PBE+D3(BJ) predicts that an isolated sheet of trigonal Zn₂PBr (P3m1) (N = 2 layers) has a mean distance to the nearest neighbour of 2.366 Å, a height between the outermost atoms of 10.53 Å and a mean spacing of the layers of 6.845 Å. DFT-PBEsol gives hafnium substituting for yttrium (HfY) in tetragonal Ru₂YSi₂ (I4/mmm) (site fraction 1/5) a density of states within about 0.4 eV of the Fermi level of 0.496 states/eV per atom. WC gives trigonal Zn₂SrSb₂ (P3̄m1) a density of states within about 0.4 eV of the Fermi level of 0.045 states/eV per atom. DFT-PBEsol gives nitrogen substituting for oxygen (NO) in alpha-quartz germanium oxide (dopant: N, 16.7%) (remark: doubtful) a largest spin moment on one atom of 0.310 μB. DFT-PBEsol gives orthorhombic VTi₂CN₂ (Immm) a volume of 9 Å³ per atom. DFT (LDA) predicts that CrI2 (Cmc21) (remark: doubtful) has a net moment of 1.3 μB per atom. PW91 predicts that Pb4TeS3 (Pm-3m) (remark: doubtful: it includes the strain energy of another functional's geometry) has an energy of mixing from PbS and PbTe in the Fm-3m structure of 70.05 meV/atom. DFT-PBEsol gives monoclinic NiRuGeSi (001) (P2₁) (14.1 Å thick film) a work function of 4.8 eV. HSEsol gives trigonal AlBN₂ (112̄0) (P3m1) (7.1 Å thick film) a calculated smallest direct gap of 3.712 eV. DFT-PBE gives trigonal MoSnCdO₆ (112̄0) (P312) (10.7 Å thick film) an electron affinity of 5.5 eV. In the lab, Al (fcc, Fm-3m) shows a mean surface energy of 1.1 J/m². DFT-PBEsol gives alpha-aluminium (001) (16.1 Å thick film) a surface energy of 1.2 J/m². Experimentally, Co (P63/mmc) has a volume of 11.07 Å³/atom (diffraction). DFT-PBE predicts that hcp Co (P63/mmc) has a volume of 11 Å³ per atom. DFT-PBEsol predicts that rhombohedral NbTi₂ZrN₄ (112̄0) (R3m) (7.7 Å thick film) has a surface energy of 2.8 J/m². DFT-PBE predicts that tetragonal ordered PbS₀.₅Se₀.₅ (P4mm) has a volume of 29 Å³ per atom. WC predicts that delta-Ni₃Nb (100) (8.5 Å thick film) (remark: doubtful: it includes the strain energy of another functional's geometry) has a surface energy of 2.5 J/m². PBE+D3(BJ) predicts that a neutral gallium vacancy defect (VGa) in tetragonal Ga₂S₂Te (I4₁md) (30-site supercell) has a calculated widest gap near the Fermi level of 1.344 eV and a calculated gap between filled and empty levels of 0.000 eV. PBE+D3 predicts that an isolated sheet of rhombohedral Sb₂SeTe₂ (R3m) (N = 2 layers) (remark: doubtful) has an ionization potential of 5.1 eV. In experiments on undoped SnO2 (rutile, P42/mnm), the band gap is 3.6 eV (direct, low temperature). r2SCANh gives a neutral tin vacancy defect (VSn) in cassiterite (stannic oxide) (24-site supercell) (remark: doubtful) a calculated widest gap near the Fermi level of 0.858 eV. DFT-PBEsol predicts that orthorhombic MoWGeSi₃ (010) (Amm2) (9.1 Å thick film) has a surface energy of 2.3 J/m². DFT-r2SCAN gives a neutral oxygen interstitial (Oᵢ) in orthorhombic NiCo₃Si₈ (Cmmm) (24-site supercell) a density of states within about 0.4 eV of the Fermi level of 0.211 states/eV per atom. DFT (LDA) gives orthorhombic NiCoFe (100) (Imm2) (3.6 Å thick film) a work function of 4.8 eV. DFT (LDA) gives tetragonal Ag₂NaSbS₄ (100) (I4̄2m) (6.1 Å thick film) an electron affinity of 4.1 eV. PET-OMat-S (machine-learned potential) predicts that orthorhombic NiPdGeSi (010) (Pmn2₁) (16.6 Å thick film) has a surface energy of 1.2 J/m². DFT-r2SCAN predicts that niobium substituting for hafnium (NbHf) (next to 2 S, 2 Se and 2 Te) in a sheet of Hf₂SSe₂Te (dopant: Nb, 12.5%) has a height between the outermost atoms of 3.393 Å, a mean distance from the doped site to its 6 nearest neighbours of 2.657 Å and a change in area per atom of -1.756 %. PET-OMat-S (machine-learned potential) gives monoclinic SnGe₂Si₂₁ (Cm) a volume of 21 Å³ per atom. DFT (LDA) gives trigonal Al₃CuCo (112̄0) (P3m1) (8.1 Å thick film) a density of states within about 0.2 eV of the Fermi level of 0.487 states/eV per atom. DFT (LDA) gives rhombohedral GaFeCl₆ (R3) (remark: doubtful: the run may have ended in a false, metastable or unconverged electronic or spin state) a net moment of 0.1 μB per atom. DFT-PBE predicts that HfWO5 (Cc) has a calculated band gap of 2.1 eV. DFT-PBEsol gives Ge substituting for Al in RuCoAl2 (Fm-3m) (1 in 16) a lattice constant a of 5.814 Å, a mean distance from the doped site to its 8 nearest neighbours of 2.492 Å and a change in volume per atom of -0.015 %. In the lab, the (110) surface of Au (Fm-3m) shows a work function of 5.28 eV (fcc, (110) 1x2 reconstructed, (110) face, UPS secondary electron cut-off). DFT-PBEsol gives face-centered cubic gold (110) (17.3 Å thick film) a work function of 5.1 eV. vdW-DF-C09 gives a neutral Se vacancy (site 4 of 5) in W2Mo2Se5Te3 (P3m1) (36-atom cell, from the pure elements) (remark: doubtful: it includes the strain energy of another functional's geometry) a defect formation energy of 3.9 eV. DFT-PBEsol gives a neutral indium-on-tellurium antisite defect (InTe) in rocksalt indium(II) telluride (32-site supercell) a density of states within about 0.4 eV of the Fermi level of 0.394 states/eV per atom.